Calculated properties

Cd3Sc3P3SeS2 (Cm) by hybrid DFT (HSE06) => formation energy -1.01 eV per atom
FrAu3S2 (P-3m1) by r2SCAN+SOC => calculated bandgap energy 2.25 eV
Li2GaBS4 (I-4) by hybrid DFT (HSE06) => theoretical density 2.662 g/cc, mean nearest-neighbor separation 2.102 angstrom, cell length a 5.456 angstrom, lattice parameter c 9.330 angstrom, average Ga-site bond length (4 nearest neighbors) 2.286 angstrom
YIn2GaN4 (P-42m), on the lattice of YScIn2N4 by hybrid DFT (HSE06) => calculated bandgap energy 1.51 eV
Ca2CdZn3Se6 (P3m1) by DFT (PBEsol) => calculated bandgap energy 1.17 eV
Ni4Ag4Ge (I4/mmm) by DFT (r2SCAN) => formation energy 0.26 eV per atom
Ca2Al3GaTe8 (Pm) by DFT (PBEsol) => average electron effective mass 0.28 mₑ
LaPt2AgSi2 (P-3m1) by DFT (r2SCAN) => theoretical density 10.26 g/cc, mean nearest-neighbor separation 2.651 angstrom, cell length a 4.260 angstrom, lattice parameter c 7.140 angstrom, average Ag-site bond length (12 nearest neighbors) 2.813 angstrom
AgAuCuTaTe4 (P222) by DFT (r2SCAN) => hole effective mass m_h* harmonically averaged over directions 0.443 mₑ
ZrPd3 (Pm-3m) by PET-OMat-S (machine-learned potential) (remark: without LO-TO splitting) => maximum zone-center phonon frequency (no LO-TO splitting) 191 cm-1
YAlO3 (P3m1), -2% biaxial strain in the (0001) plane by DFT (r2SCAN) => cell length a 3.240 angstrom, lattice parameter c 6.617 angstrom, theoretical density 4.524 g/cc, mean nearest-neighbor separation 1.937 angstrom, minimum first-shell distance around Al 1.757 angstrom, maximum first-shell bond length around aluminum 1.892 angstrom [measured: YAlO3 (orthorhombic, Pnma): density = 5.35 g/cm³ (single crystal, undoped)]
MgTe (R3m), +0.5% biaxial strain in the (0001) plane by PET-OMat-S (machine-learned potential) => strain energy 0.307 meV/atom, mean biaxial stress (tension positive) 0.288 GPa
Ba2Ag5BiS6 (C2/m) by PET-MAD-S 1.6+D3(BJ) (machine-learned potential) => Hill shear modulus 20.88 GPa, modulus of elasticity (Hill average) 55.68 GPa, Poisson's ratio (Hill) 0.333, polycrystalline longitudinal sound velocity 3.667 km s⁻¹, polycrystalline transverse sound velocity 1.834 km s⁻¹, Debye temperature Θ_D from the average sound velocity 214.7 K
ordered Mg0.75Hg0.25S (Cmmm), +3.6% shear strain between [100] and [010] by DFT (r2SCAN) (remark: without LO-TO splitting) => maximum zone-center phonon frequency (no LO-TO splitting) 320 cm-1
Ag4Cd2InGa (Cmmm) by hybrid DFT (HSE06) => incompressibility 70 GPa
RbKS (F-43m) by TASK => calculated smallest direct gap 5.085 eV
Li2MgZnAs2 (P-4m2) by BLYP => Debye temperature Θ_D from the average sound velocity 402.6 K
Ga2Al2P3As (P3m1), on the lattice of Ga2Al2P3Sb by DFT (LDA) => calculated smallest direct gap 0.895 eV
Sr2CaSb2 (Cmc21) by r2SCAN+rVV10 => calculated bandgap energy 1.43 eV
Sr4Au4Bi3Sb (P-43m) by MACE-MPA-0 (machine-learned potential) => Hill shear modulus 13.43 GPa, modulus of elasticity (Hill average) 36.59 GPa, highest zone-center phonon frequency of the computed cell 124.0 cm-1, excess enthalpy over a mechanical mixture of F-43m SrAuBi and F-43m SrAuSb 0.419 meV/atom, Poisson's ratio (Hill) 0.362, polycrystalline longitudinal sound velocity 2.701 km s⁻¹
ordered Mg0.75Cd0.25O (Pmm2) by PET-OMat-S (machine-learned potential) => incompressibility 116 GPa
SrCu2Sn (R-3m) by N12 => formation energy -0.23 eV per atom
TiPtAu (P4/nmm) by r2SCAN+SOC => electronic DOS in a window of about ±0.2 eV centered on the Fermi energy 0.394 states/eV per atom
PtNO2F6 (Cmmm), at 3 GPa by r2SCAN+D3(BJ) (remark: without LO-TO splitting) => maximum zone-center phonon frequency (no LO-TO splitting) 2453 cm-1
Cs2LiInCl6 (Fm-3m), at 1 GPa by rev-vdW-DF2 => atomic volume 26.7 A^3/atom [measured: Cs2LiInCl6 (R-3m) at ambient pressure: volume = 28.02 Å³/atom (diffraction)]
Cu2AlBSe4 (I-4), +3% uniaxial strain along [001] by vdW-DF3-opt1 => atomic volume 19.2 A^3/atom
KRbRuSe2Cl4 (I-4m2) by B3LYP => calculated smallest direct gap 1.380 eV
MgSnF6 (Fm-3m) by PET-MAD-S 1.6 (machine-learned potential) => atomic volume 15.3 A^3/atom
Cu2O (Pn-3m), +1.5% biaxial strain in the (111) plane by RS-DDH => calculated bandgap energy 1.55 eV [measured: unstrained Cu2O (Pn-3m): band gap = 2.17 eV (300 K, direct)]
Pt5GaP (P4/mmm) by DFT (r2SCAN) (remark: without LO-TO splitting) => maximum zone-center phonon frequency (no LO-TO splitting) 352 cm-1
BaSe3 (Cmcm) by PET-OMat-S+D3(BJ) (machine-learned potential) => atomic volume 33.0 A^3/atom [measured: BaSe3 (P-421m): volume = 28.15 Å³/atom (diffraction)]
YGa2Si2 (C2/m) by hybrid DFT (HSE06) => electronic DOS in a window of about ±0.2 eV centered on the Fermi energy 0.372 states/eV per atom